Computed values

Within hybrid DFT (HSE06), aluminium nitride (Fm-3m) is found to have a theoretical smallest direct gap of 7.333 eV. Experimentally, AlN (F-43m) has a smallest direct gap of 5.93 eV (film, spectroscopic ellipsometry).
the ordered SrZr0.5Ti0.5O3(100) surface (I4/m) (11.2 Å film) was studied in B3LYP, where its theoretical smallest direct gap equals 4.921 eV.